Relaxed structures from a DFT study of interstitial Cr in Sb2Te3 (R-3m)

They can include metastable forms and reference structures, such as a clean host or a free molecule. Learned potentials proposed many of the starting structures, and made any amorphous part.

A periodic cell (1 Cr, 20 Sb and 30 Te atoms, charge +2, net moment 4 μB), relaxed in DD-RSH-CAM:
51
Lattice="10.7161 -3.7122 0 -4.2864 2.4748 -10.3073 0 14.8487 0" pbc="T T T"
Te -0.003 2.49 -10.286
Te 2.146 6.205 -10.303
Te -0.017 9.904 -10.279
Te 4.288 9.901 -10.306
Te 2.162 13.643 -10.242
Sb 6.448 8.644 -8.503
Sb 4.301 4.884 -8.364
Sb 2.101 8.703 -8.361
Sb 4.212 12.388 -8.351
Sb -2.066 16.097 -8.362
Sb 6.431 1.164 -8.328
Sb 2.159 1.264 -8.278
Sb 0.038 4.956 -8.33
Sb -2.158 8.548 -8.31
Sb 0.037 12.431 -8.338
Te 6.403 3.678 -6.651
Te 4.262 7.419 -6.693
Te -2.146 11.122 -6.712
Te 6.417 11.071 -6.673
Te 4.266 0.016 -6.625
Te -2.14 3.71 -6.648
Te 2.143 3.752 -6.622
Te -0.017 7.452 -6.63
Te 2.098 11.172 -6.635
Te 0.001 14.887 -6.616
Cr 6.426 8.659 -5.155
Te 6.452 -1.206 -3.67
Te 0.001 2.437 -3.696
Te 4.281 2.479 -3.667
Te 8.593 2.464 -3.682
Te 2.141 6.152 -3.695
Te 0.048 9.864 -3.672
Te 2.162 13.582 -3.679
Te 6.444 6.256 -3.631
Te 4.29 9.915 -3.595
Te 8.605 9.898 -3.623
Sb 8.557 -2.422 -1.978
Sb 2.108 1.228 -1.982
Sb 6.431 1.311 -1.982
Sb -0.016 4.916 -2.023
Sb 4.207 4.94 -1.96
Sb 8.657 4.929 -1.956
Sb 2.115 8.605 -1.974
Sb 4.304 12.483 -1.997
Sb 0.051 12.331 -1.939
Sb 6.415 8.674 -1.795
Te -0.015 7.392 -0.066
Te 8.57 -0.002 -0.006
Te 2.144 3.7 -0.027
Te 2.164 11.131 -0.03
Te -0.003 14.83 -0.01

A periodic cell (1 Cr, 20 Sb and 30 Te atoms, charge +1, net moment 5 μB), relaxed in DD-RSH-CAM:
51
Lattice="10.7161 -3.7122 0 -4.2864 2.4748 -10.3073 0 14.8487 0" pbc="T T T"
Te 2.146 6.199 -10.304
Te -0.009 9.904 -10.286
Te 2.144 13.633 -10.283
Sb 6.447 8.655 -8.451
Sb 0.031 12.421 -8.352
Sb 4.261 12.384 -8.35
Sb -2.102 16.105 -8.378
Sb 2.155 1.248 -8.302
Sb 6.432 1.181 -8.336
Sb 4.298 4.89 -8.346
Sb 0.022 4.955 -8.335
Sb -2.164 8.579 -8.331
Sb 2.108 8.701 -8.347
Te 4.271 7.42 -6.665
Te -2.157 11.138 -6.68
Te 6.423 11.164 -6.687
Te 4.272 0.003 -6.625
Te -2.151 3.711 -6.644
Te 2.139 3.734 -6.622
Te 6.408 3.684 -6.635
Te -0.028 7.439 -6.632
Te 2.111 11.165 -6.636
Te -0.01 14.878 -6.634
Cr 6.432 8.659 -5.158
Te 6.453 -1.21 -3.675
Te 0.005 2.451 -3.689
Te 4.295 2.476 -3.667
Te 8.588 2.471 -3.684
Te 2.155 6.156 -3.678
Te 0.034 9.871 -3.674
Te 2.172 13.594 -3.679
Te 6.439 6.159 -3.623
Te 4.303 9.895 -3.632
Te 8.591 9.901 -3.646
Sb 8.561 -2.417 -1.967
Sb 2.122 1.231 -1.976
Sb 6.428 1.293 -1.973
Sb -0.011 4.938 -2.008
Sb 8.6 4.938 -1.961
Sb 2.114 8.613 -1.961
Sb 0.034 12.335 -1.964
Sb 4.31 12.455 -1.982
Sb 4.245 4.929 -1.933
Sb 6.415 8.668 -1.86
Te 4.293 0.013 -0.004
Te 8.574 -0.001 -0.003
Te 2.137 3.697 -0.001
Te 0.001 7.401 -0.028
Te 8.574 7.424 -0.002
Te 2.154 11.132 -0.025
Te -0.001 14.834 -0.007

A periodic cell (1 Cr, 20 Sb and 30 Te atoms, net moment 4 μB), relaxed in DD-RSH-CAM:
51
Lattice="10.7161 -3.7122 0 -4.2864 2.4748 -10.3073 0 14.8487 0" pbc="T T T"
Te 2.143 6.199 -10.305
Te -0.006 9.901 -10.284
Te 4.289 9.899 -10.306
Te 2.143 13.639 -10.285
Sb 4.293 4.896 -8.355
Sb 2.112 8.694 -8.351
Sb 6.449 8.658 -8.443
Sb 4.269 12.384 -8.36
Sb -2.101 16.104 -8.388
Sb 6.431 1.188 -8.34
Sb 2.155 1.25 -8.303
Sb 0.02 4.955 -8.333
Sb -2.164 8.583 -8.339
Sb 0.035 12.415 -8.35
Te -2.154 3.713 -6.661
Te 6.403 3.688 -6.655
Te 4.263 7.41 -6.676
Te -2.15 11.126 -6.688
Te 2.117 11.164 -6.652
Te 6.417 11.177 -6.696
Te 4.264 0.004 -6.644
Te 2.132 3.738 -6.636
Te -0.027 7.44 -6.65
Te -0.013 14.877 -6.649
Cr 6.43 8.665 -5.167
Te 6.457 -1.216 -3.663
Te 0.011 2.451 -3.676
Te 4.296 2.473 -3.653
Te 8.596 2.472 -3.664
Te 2.155 6.159 -3.659
Te 0.032 9.868 -3.655
Te 2.173 13.59 -3.663
Te 6.445 6.153 -3.61
Te 4.301 9.903 -3.618
Te 8.6 9.905 -3.636
Sb 8.567 -2.424 -1.967
Sb 2.123 1.23 -1.978
Sb 6.429 1.286 -1.975
Sb -0.014 4.936 -1.999
Sb 2.112 8.618 -1.958
Sb 0.034 12.339 -1.959
Sb 4.309 12.451 -1.975
Sb 4.246 4.931 -1.931
Sb 8.588 4.939 -1.95
Sb 6.413 8.667 -1.859
Te 4.293 0.019 -0.005
Te 8.572 -0.002 -0.005
Te 2.136 3.691 -0.002
Te 0.003 7.396 -0.022
Te 2.154 11.132 -0.024
Te 0.001 14.834 -0.009

A periodic cell (1 Cr, 20 Sb and 30 Te atoms, charge +4, net moment 2 μB), relaxed in DD-RSH-CAM:
51
Lattice="10.7161 -3.7122 0 -4.2864 2.4748 -10.3073 0 14.8487 0" pbc="T T T"
Te -0.013 2.482 -10.289
Te -0.016 9.909 -10.28
Te 2.17 13.639 -10.232
Sb 6.442 8.644 -8.501
Sb -2.07 16.089 -8.378
Sb 6.412 1.163 -8.321
Sb 2.16 1.265 -8.275
Sb 4.273 4.896 -8.348
Sb -0.005 4.962 -8.301
Sb -2.19 8.556 -8.28
Sb 2.086 8.695 -8.348
Sb 0.053 12.431 -8.332
Sb 4.21 12.376 -8.341
Te 4.23 7.393 -6.685
Te -2.148 11.131 -6.68
Te 6.426 11.054 -6.679
Te 4.277 0.014 -6.615
Te -2.164 3.698 -6.644
Te 2.14 3.743 -6.609
Te 6.387 3.668 -6.632
Te -0.052 7.457 -6.608
Te 2.1 11.168 -6.614
Te 0.029 14.869 -6.611
Cr 6.424 8.659 -5.155
Te 6.47 -1.195 -3.682
Te 0.006 2.446 -3.705
Te 4.308 2.487 -3.667
Te 8.584 2.461 -3.694
Te 2.114 6.165 -3.701
Te 0.044 9.867 -3.696
Te 2.199 13.58 -3.699
Te 6.434 6.268 -3.63
Te 4.289 9.907 -3.629
Te 8.632 9.923 -3.632
Sb 8.588 -2.431 -1.989
Sb 2.152 1.226 -2.007
Sb 6.452 1.314 -1.987
Sb -0.017 4.918 -2.028
Sb 8.657 4.944 -1.969
Sb 2.098 8.604 -1.984
Sb 0.064 12.34 -1.957
Sb 4.335 12.479 -2.025
Sb 4.214 4.948 -1.941
Sb 6.417 8.676 -1.803
Te -0.023 7.395 -0.078
Te 8.572 -0.003 -0.003
Te 2.155 3.706 -0.021
Te 6.418 3.735 -0.004
Te 8.573 7.425 -0.001
Te 2.16 11.126 -0.033
Te 0.012 14.824 0

A periodic cell (1 Cr, 20 Sb and 30 Te atoms, net moment 2 μB), relaxed in DD-RSH-CAM:
51
Lattice="10.7161 -3.7122 0 -4.2864 2.4748 -10.3073 0 14.8487 0" pbc="T T T"
Te 0 2.482 -10.29
Te 2.138 6.204 -10.305
Te -0.024 9.922 -10.287
Te 2.162 13.636 -10.249
Sb 6.444 8.639 -8.546
Sb 4.294 4.913 -8.366
Sb 2.08 8.693 -8.376
Sb 6.408 1.167 -8.343
Sb 2.17 1.256 -8.314
Sb 0.027 4.939 -8.348
Sb -2.173 8.556 -8.323
Sb 0.012 12.438 -8.349
Sb 4.209 12.36 -8.328
Sb -2.078 16.072 -8.324
Te -2.141 3.705 -6.653
Te 6.415 3.7 -6.653
Te 2.134 3.759 -6.652
Te 4.273 7.413 -6.717
Te 6.415 11.057 -6.665
Te -2.163 11.165 -6.713
Te 4.273 0.022 -6.633
Te -0.03 7.47 -6.645
Te 2.122 11.153 -6.641
Te 0.025 14.884 -6.618
Cr 6.437 8.638 -5.144
Te 6.443 -1.223 -3.654
Te 0.012 2.415 -3.69
Te 8.579 2.469 -3.67
Te 2.13 6.148 -3.685
Te 6.45 6.232 -3.661
Te 0.028 9.889 -3.673
Te 4.278 2.489 -3.642
Te 4.305 9.878 -3.628
Te 8.597 9.912 -3.604
Te 2.186 13.579 -3.637
Sb 8.568 -2.447 -1.963
Sb 2.115 1.247 -1.957
Sb 6.441 1.302 -1.96
Sb -0.033 4.917 -2.024
Sb 8.652 4.965 -1.967
Sb 2.127 8.599 -1.998
Sb 4.334 12.485 -1.951
Sb 4.205 4.948 -1.936
Sb 0.08 12.355 -1.92
Sb 6.404 8.678 -1.793
Te -0.004 7.394 -0.075
Te 8.575 -0.003 -0.008
Te 2.137 3.715 -0.026
Te 8.569 7.434 -0.001
Te 2.173 11.123 -0.022
Te 0.005 14.834 0.001

A periodic cell (1 Cr, 20 Sb and 30 Te atoms, net moment 6 μB), relaxed in DD-RSH-CAM:
51
Lattice="10.7161 -3.7122 0 -4.2864 2.4748 -10.3073 0 14.8487 0" pbc="T T T"
Te 0.012 2.495 -10.304
Te -0.019 9.902 -10.296
Te 2.153 13.643 -10.278
Sb 6.461 8.652 -8.48
Sb 4.288 4.903 -8.372
Sb 2.111 8.685 -8.358
Sb 0.038 12.416 -8.355
Sb -2.093 16.102 -8.353
Sb 6.424 1.193 -8.329
Sb 2.16 1.252 -8.304
Sb 0.013 4.949 -8.346
Sb -2.174 8.578 -8.326
Sb 4.256 12.377 -8.343
Te -0.038 7.436 -6.654
Te 4.256 7.41 -6.69
Te -2.154 11.128 -6.691
Te 6.423 11.144 -6.698
Te 4.268 0.009 -6.63
Te -2.164 3.718 -6.636
Te 2.127 3.746 -6.638
Te 6.39 3.694 -6.649
Te 2.112 11.156 -6.643
Te -0.007 14.865 -6.633
Cr 6.432 8.65 -5.151
Te 6.467 -1.218 -3.66
Te 0.019 2.44 -3.679
Te 4.308 2.469 -3.668
Te 8.588 2.467 -3.681
Te 2.154 6.169 -3.683
Te 0.033 9.884 -3.671
Te 2.186 13.6 -3.654
Te 6.435 6.172 -3.609
Te 4.304 9.907 -3.622
Te 8.61 9.912 -3.628
Sb 2.13 1.242 -1.962
Sb 6.433 1.279 -1.973
Sb -0.016 4.935 -2.018
Sb 8.609 4.943 -1.966
Sb 2.107 8.621 -1.972
Sb 0.036 12.357 -1.951
Sb 4.322 12.458 -1.972
Sb 8.574 -2.434 -1.948
Sb 4.23 4.926 -1.943
Sb 6.396 8.661 -1.843
Te 8.576 -0.001 -0.002
Te 2.129 3.694 -0.006
Te 6.423 3.729 -0.001
Te -0.003 7.39 -0.035
Te 8.575 7.423 0.001
Te 2.164 11.135 -0.013
Te 0.008 14.834 -0.003

A periodic cell (1 Cr, 20 Sb and 30 Te atoms, charge -2), relaxed in DD-RSH-CAM with forces of up to 0.12 eV/Å left:
51
Lattice="10.7161 -3.7122 0 -4.2864 2.4748 -10.3073 0 14.8487 0" pbc="T T T"
Te -2.148 6.201 -10.294
Te 2.199 6.218 -10.277
Cr 4.375 7.359 -8.764
Sb 6.487 1.182 -8.352
Sb 0.068 4.953 -8.365
Sb -2.173 8.637 -8.386
Sb 4.306 12.338 -8.423
Sb -2.137 16.095 -8.417
Sb 2.169 1.227 -8.349
Sb 4.351 4.718 -8.281
Sb 6.651 8.709 -8.256
Sb 0.019 12.41 -8.334
Sb 2.018 8.777 -8.059
Te 4.273 -0.052 -6.715
Te -2.143 3.714 -6.667
Te 6.433 11.221 -6.667
Te -0.033 14.874 -6.68
Te 6.458 3.691 -6.594
Te 2.142 3.76 -6.583
Te -0.126 7.388 -6.601
Te -2.115 11.124 -6.593
Te 2.099 11.335 -6.544
Te 4.009 7.701 -6.238
Te 8.638 2.401 -3.818
Te 8.576 9.767 -3.763
Te 0.037 9.87 -3.751
Te 6.447 -1.199 -3.704
Te 4.315 2.408 -3.694
Te 0.046 2.457 -3.718
Te 2.183 6.1 -3.706
Te 6.423 6.162 -3.741
Te 4.273 9.97 -3.626
Te 2.116 13.623 -3.643
Sb 8.593 4.933 -2.148
Sb -0.003 4.965 -2.068
Sb 8.511 -2.392 -2.031
Sb 2.124 1.25 -1.998
Sb 6.446 1.224 -2.013
Sb 4.305 4.963 -2
Sb 6.444 8.645 -2.01
Sb 2.184 8.673 -1.96
Sb -0.089 12.346 -2.043
Sb 4.206 12.383 -1.897
Te 8.585 -0.13 -0.105
Te 10.677 3.71 -0.052
Te 8.53 7.324 -0.056
Te 4.254 7.42 -0.076
Te 2.163 11.141 -0.061
Te 4.324 0.058 -0.021
Te 6.439 11.146 -0.028
Te 10.694 11.113 -0.01

A periodic cell (1 Cr, 20 Sb and 30 Te atoms, charge -2, net moment 4 μB), relaxed in DD-RSH-CAM:
51
Lattice="10.7161 -3.7122 0 -4.2864 2.4748 -10.3073 0 14.8487 0" pbc="T T T"
Te 0.017 2.529 -10.299
Te -2.154 6.203 -10.299
Cr 4.449 7.236 -8.964
Sb 6.49 1.191 -8.354
Sb 0.025 4.974 -8.372
Sb -2.155 8.674 -8.379
Sb 0.035 12.428 -8.412
Sb 4.301 12.388 -8.431
Sb -2.121 16.12 -8.425
Sb 2.148 1.219 -8.306
Sb 4.289 4.563 -8.25
Sb 6.681 8.814 -8.194
Sb 2.054 8.788 -7.906
Te 4.282 -0.057 -6.704
Te -2.154 3.713 -6.671
Te -0.032 14.88 -6.681
Te 6.456 3.694 -6.589
Te -0.15 7.416 -6.565
Te -2.103 11.14 -6.611
Te 6.447 11.272 -6.639
Te 2.051 11.363 -6.554
Te 2.083 3.758 -6.542
Te 4.117 7.721 -6.283
Te 0.033 2.401 -3.766
Te 8.586 2.402 -3.756
Te 8.581 9.748 -3.794
Te 6.419 -1.219 -3.676
Te 4.313 2.447 -3.675
Te 2.176 6.124 -3.722
Te 6.426 6.166 -3.694
Te 0.044 9.857 -3.73
Te 4.276 10.002 -3.642
Te 2.114 13.637 -3.621
Sb 8.545 -2.408 -2.065
Sb 0.005 4.905 -2.094
Sb 8.6 4.925 -2.126
Sb 6.432 1.241 -1.983
Sb 2.139 1.255 -2.012
Sb 4.29 4.969 -1.96
Sb 2.18 8.641 -1.981
Sb 6.449 8.644 -2.017
Sb -0.098 12.344 -2.043
Sb 4.244 12.376 -1.924
Te 8.582 -0.148 -0.132
Te 0.058 7.339 -0.129
Te 8.516 7.381 -0.071
Te 6.41 3.711 -0.02
Te 4.281 7.425 -0.049
Te 2.12 11.138 -0.044
Te 10.693 11.131 -0.013
Te 6.44 11.164 -0.011

A periodic cell (1 Cr, 20 Sb and 30 Te atoms, charge +4, net moment 4 μB), relaxed in DD-RSH-CAM with forces of up to 0.10 eV/Å left:
51
Lattice="10.7161 -3.7122 0 -4.2864 2.4748 -10.3073 0 14.8487 0" pbc="T T T"
Te 0.003 2.505 -10.298
Te -0.011 9.932 -10.291
Te 2.155 13.669 -10.234
Sb 6.442 8.661 -8.501
Sb 2.081 8.709 -8.357
Sb -2.068 16.108 -8.377
Sb 6.4 1.171 -8.306
Sb 2.15 1.281 -8.256
Sb 4.26 4.91 -8.316
Sb 0.01 4.983 -8.299
Sb -2.19 8.572 -8.267
Sb 4.204 12.393 -8.34
Sb 0.034 12.454 -8.329
Te 4.233 7.418 -6.682
Te -2.144 11.147 -6.674
Te 6.428 11.089 -6.678
Te 4.265 0.02 -6.602
Te -2.136 3.724 -6.64
Te 6.393 3.688 -6.619
Te 2.133 3.774 -6.579
Te -0.025 7.475 -6.602
Te 2.103 11.198 -6.616
Te 0.003 14.907 -6.603
Cr 6.431 8.677 -5.166
Te 6.467 -1.174 -3.703
Te 0.012 2.451 -3.743
Te 4.279 2.5 -3.686
Te 8.597 2.492 -3.726
Te 2.142 6.165 -3.727
Te 6.434 6.268 -3.65
Te 0.041 9.873 -3.715
Te 4.293 9.925 -3.654
Te 2.17 13.601 -3.724
Te 8.626 9.945 -3.646
Sb -0.003 4.943 -2.07
Sb 4.335 12.507 -2.055
Sb 8.603 -2.391 -1.998
Sb 2.133 1.243 -2.02
Sb 6.462 1.341 -2.024
Sb 8.655 4.965 -1.981
Sb 2.11 8.618 -2.005
Sb 0.063 12.366 -1.983
Sb 4.216 4.963 -1.95
Sb 6.419 8.701 -1.833
Te -0.009 7.404 -0.093
Te 8.575 0.019 -0.01
Te 2.142 3.718 -0.028
Te 6.431 3.754 -0.001
Te 8.574 7.443 -0.009
Te 2.155 11.141 -0.035
Te 0 14.845 -0.019

A periodic cell (1 Cr, 20 Sb and 30 Te atoms, charge -2, net moment 4 μB), relaxed in DD-RSH-CAM:
51
Lattice="10.7161 -3.7122 0 -4.2864 2.4748 -10.3073 0 14.8487 0" pbc="T T T"
Te 2.15 6.195 -10.297
Te -4.278 9.871 -10.305
Te 0.008 9.9 -10.288
Te 4.296 9.907 -10.291
Te 2.142 13.638 -10.298
Sb 6.414 1.202 -8.376
Sb 4.29 4.874 -8.36
Sb -2.136 8.56 -8.37
Sb 6.433 8.586 -8.398
Sb 2.1 8.702 -8.36
Sb 0.021 12.422 -8.389
Sb 4.277 12.373 -8.353
Sb 2.134 1.228 -8.33
Sb 0.021 4.936 -8.344
Sb -2.141 16.11 -8.348
Te 4.242 0.037 -6.67
Te -2.142 3.719 -6.674
Te 6.433 3.659 -6.674
Te 4.293 7.363 -6.673
Te -0.021 7.463 -6.657
Te -2.139 11.114 -6.7
Te 2.132 11.141 -6.667
Te 2.127 3.748 -6.642
Te 6.397 11.313 -6.598
Te -0.014 14.855 -6.649
Cr 6.422 8.715 -5.229
Te 6.433 -1.183 -3.665
Te 0.013 2.422 -3.689
Te 4.286 2.477 -3.654
Te 8.562 9.91 -3.658
Te 2.175 13.54 -3.657
Te 8.613 2.482 -3.616
Te 6.459 6.144 -3.631
Te 2.153 6.179 -3.638
Te 0.019 9.885 -3.631
Te 4.298 9.886 -3.622
Sb 8.567 -2.421 -2.009
Sb 2.104 1.24 -1.989
Sb 6.437 1.255 -1.956
Sb 4.277 4.915 -1.95
Sb -0.002 4.982 -1.957
Sb 8.587 4.97 -1.923
Sb 2.15 8.628 -1.935
Sb 6.443 8.688 -1.871
Sb 0.054 12.324 -1.947
Sb 4.278 12.448 -1.928
Te 4.273 0.031 -0.004
Te 8.57 -0.018 -0.013
Te 2.152 3.662 -0.018
Te 2.14 11.135 -0.017
Te -0.004 14.835 -0.016

A periodic cell (20 Sb and 30 Te atoms), relaxed in DD-RSH-CAM:
50
Lattice="10.7161 -3.7122 0 -4.2864 2.4748 -10.3073 0 14.8487 0" pbc="T T T"
Te -2.146 6.186 -10.297
Te 2.134 6.183 -10.293
Te 2.13 13.611 -10.305
Te 6.422 13.608 -10.293
Sb 2.142 1.225 -8.337
Sb 6.44 1.224 -8.345
Sb 0.005 4.949 -8.335
Sb 4.29 4.946 -8.321
Sb -2.156 8.646 -8.329
Sb 6.424 8.645 -8.331
Sb 2.141 8.656 -8.347
Sb -0.005 12.382 -8.311
Sb 4.281 12.364 -8.336
Sb -2.153 16.089 -8.342
Te 4.267 0.002 -6.652
Te -2.173 3.716 -6.642
Te 2.128 3.723 -6.635
Te 6.41 3.713 -6.628
Te -0.026 7.436 -6.638
Te 4.262 7.436 -6.636
Te -2.173 11.151 -6.63
Te 2.109 11.154 -6.635
Te 6.4 11.151 -6.647
Te -0.022 14.861 -6.634
Te 6.436 -1.241 -3.656
Te 0.005 2.461 -3.671
Te 4.297 2.457 -3.672
Te 8.59 2.454 -3.682
Te 2.167 6.17 -3.668
Te 6.438 6.168 -3.672
Te 0.007 9.889 -3.683
Te 4.283 9.894 -3.664
Te 8.573 9.899 -3.674
Te 2.148 13.599 -3.664
Sb 8.542 -2.445 -1.958
Sb 2.137 1.244 -1.982
Sb 6.414 1.237 -1.98
Sb -0.006 4.955 -1.991
Sb 4.28 4.963 -1.965
Sb 8.573 4.96 -1.973
Sb 2.137 8.67 -1.96
Sb 6.418 8.667 -1.982
Sb -0.038 12.379 -2
Sb 4.251 12.377 -1.941
Te 4.279 0.001 -0.001
Te 8.569 -0.005 -0.009
Te 0 7.418 0
Te 4.275 7.424 -0.005
Te 8.562 7.428 -0.012
Te 2.131 11.137 -0.011
